DFT results

AuZn3 (space group Pm-3m) / LDA (VWN) (remark: doubtful) / average DOS within approximately ±0.2 eV of the Fermi level 0.275 states/eV per atom
AsGaSe2Te (space group R3m) / optB88-vdW / average DOS within approximately ±0.2 eV of the Fermi level 0.096 states/eV per atom
LaNdCuO4 (space group I4mm), uniaxially strained by -2.4% along [110], zero transverse strain / PBE (remark: doubtful) / average DOS within approximately ±0.2 eV of the Fermi level 0.497 states/eV per atom / spin polarization near E_F 83.67 % / ΔE vs. the undeformed cell -4.238 meV per atom
stannite copper manganese tin sulfide, biaxially strained by +3% in the (110) plane / PBEsol / average DOS within approximately ±0.2 eV of the Fermi level 0.135 states/eV per atom / spin polarization near E_F 19.02 % / largest local magnetic moment (spin contribution) 4.057 μB / ΔE vs. the undeformed cell 12.69 meV per atom / average of the two in-plane principal stresses (tension taken as positive) 3.512 GPa [expt.: unstrained Cu2MnSnS4 (I-42m): ordered moment 4.28 μB (single crystal, for Mn, 2 K, single-crystal neutron diffraction)]
Al2PSb (space group R-3m) / PBE / average DOS within approximately ±0.2 eV of the Fermi level 0.384 states/eV per atom / average Fermi velocity 8.598 10⁵ m/s
rock salt titanium nitride (space group Fm-3m) / PBE / average DOS within approximately ±0.2 eV of the Fermi level 0.429 states/eV per atom / average Fermi velocity 6.954 10⁵ m/s / Voigt–Reuss–Hill shear modulus 189.2 GPa / E_Hill 462.5 GPa / second-order elastic constant C11 584.4 GPa / second-order elastic constant C12 124.0 GPa [expt.: shear modulus 173 GPa (Brillouin scattering), Young's modulus 440 GPa, C11 631 GPa (cubic), C12 165 GPa (cubic)]
NiCuAl2 (space group P4/mmm) / PBEsol / average DOS within approximately ±0.2 eV of the Fermi level 0.231 states/eV per atom / average Fermi velocity 8.873 10⁵ m/s
WSiC2 (space group R3m), +2.25% uniaxial strain along [0001] / r2SCAN / average DOS within approximately ±0.2 eV of the Fermi level 0.393 states/eV per atom / average Fermi velocity 3.426 10⁵ m/s
Be (space group Im-3m) / PBEsol / average DOS within approximately ±0.2 eV of the Fermi level 0.109 states/eV per atom / E − E_hcp 98.14 meV per atom
Heusler Ni2MnGe (space group Fm-3m) / LDA (VWN) / average DOS within approximately ±0.2 eV of the Fermi level 0.707 states/eV per atom / average Fermi velocity 3.868 10⁵ m/s / spin polarization near E_F -24.84 % / largest local magnetic moment (spin contribution) 3.291 μB
CoNiGe2 (space group Pmc21) / r2SCAN / average DOS within approximately ±0.2 eV of the Fermi level 0.275 states/eV per atom
Pt2GeSi (space group Pmc21) / PBEsol / average DOS within approximately ±0.2 eV of the Fermi level 0.252 states/eV per atom
2H-niobium disulfide / LDA / average DOS within approximately ±0.2 eV of the Fermi level 0.923 states/eV per atom
NbVO4 (space group Cmmm), uniaxially strained by +2.25% along [001], zero transverse strain / PBEsol / average DOS within approximately ±0.2 eV of the Fermi level 0.633 states/eV per atom / spin polarization near E_F 85.86 % / largest local magnetic moment (spin contribution) 1.572 μB / ΔE vs. the undeformed cell 5.760 meV per atom / longitudinal stress in uniaxial tension (+) or compression (−) 7.585 GPa
Pb3Ge5 (space group Cm) / PBEsol / average DOS within approximately ±0.2 eV of the Fermi level 0.386 states/eV per atom
NiAg (space group R-3m) / PBE (remark: doubtful) / average DOS within approximately ±0.2 eV of the Fermi level 1.119 states/eV per atom
TaNb2C3 (space group Immm), uniaxially strained by -2.25% along [001], zero transverse strain / PBEsol / average DOS within approximately ±0.2 eV of the Fermi level 0.324 states/eV per atom / ΔE vs. the undeformed cell 11.50 meV per atom / longitudinal stress in uniaxial tension (+) or compression (−) -14.99 GPa
Si4Ge3C (space group P-43m), biaxially strained by +2% in the (111) plane / PBEsol (remark: doubtful) / average DOS within approximately ±0.2 eV of the Fermi level 0.071 states/eV per atom
HoSb (space group Fm-3m) / LDA / average DOS within approximately ±0.2 eV of the Fermi level 7.067 states/eV per atom / average Fermi velocity 0.286 10⁵ m/s / spin polarization near E_F -97.90 % / largest local magnetic moment (spin contribution) 3.860 μB [expt.: ordered moment 9.3 μB (powder, for Ho, neutron diffraction)]
LiYZn4Ge4 (space group P4mm) / PBEsol / average DOS within approximately ±0.2 eV of the Fermi level 0.206 states/eV per atom
γ-zirconium monohydride (space group P42/mmc) / r2SCAN / average DOS within approximately ±0.2 eV of the Fermi level 0.446 states/eV per atom
ZrMoTi2Si4 (space group Pmm2) / PW91 / average DOS within approximately ±0.2 eV of the Fermi level 0.596 states/eV per atom
WMoN2 (space group P-3m1), biaxially strained by +0.8% in the (0001) plane / PBEsol / average DOS within approximately ±0.2 eV of the Fermi level 0.434 states/eV per atom / average Fermi velocity 7.372 10⁵ m/s / ΔE vs. the undeformed cell 2.800 meV per atom / average of the two in-plane principal stresses (tension taken as positive) 5.462 GPa
GaAlNSb (space group R3m) / LDA (remark: doubtful) / average DOS within approximately ±0.2 eV of the Fermi level 0.248 states/eV per atom / average Fermi velocity 9.113 10⁵ m/s